DFT results

formula & symmetry & system & theory & result & experimental value \\
\hline
ordered Hg$_{0.5}$Zn$_{0.5}$S & P3m1 & - & Stillinger-Weber (force field) & bulk modulus K 85 GPa & - \\
SnCuAg$_2$ & P3m1 & - & RPBE & DOS near E$_F$ (about ±0.2 eV) 0.359 states/eV per atom; mean carrier speed at the Fermi energy 9.519 10⁵ m/s & - \\
rock-salt ZrN & Fm-3m & -1.5% biaxial strain in the (001) plane & DFT-LDA & volume 11.3 Å³ per atom & unstrained ZrN (Fm-3m): volume 11.99 Å³/atom (diffraction) \\
B2 AuZn & Pm-3m & - & MS2 & volume 15.3 Å³ per atom & volume 15.58 Å³/atom (diffraction) \\